Calculated properties

BaCaMg4As4 in Cmme was studied in PET-MAD-S 1.6 (machine-learned potential), where its volume equals 24.6 Å³ per atom.
trigonal CaAg₂S₂ in P3̄m1, trigonal (at 10 GPa) was studied in HSE, where its volume equals 18.5 Å³ per atom.
Experimentally, Bi2S3 (Pnma) has a volume of 25.11 Å³/atom (diffraction). Within MACE-MPA-0 (machine-learned potential), monoclinic Bi₂S₃ in P2₁/m, monoclinic is found to have a volume of 30.2 Å³ per atom.
Within PET-OMat-S (machine-learned potential), rhombohedral Y₃Si in R3̄m, rhombohedral is found to have a volume of 29.3 Å³ per atom.
Within MS1, rhombohedral TiW₆Al in R3̄m, rhombohedral is found to have a volume of 15.5 Å³ per atom.
Within GGA-PBEsol, orthorhombic ordered Sn₀.₅Ge₀.₅ in Amm2, orthorhombic is found to have a volume of 22.6 Å³ per atom.
Within r²SCAN, Mn14FeAl in Amm2 (remark: doubtful) is found to have a volume of 14.8 Å³ per atom.
Within r²SCAN, monoclinic Cs₂BaCd₂Se₄ in C2/m, monoclinic is found to have a volume of 35.9 Å³ per atom.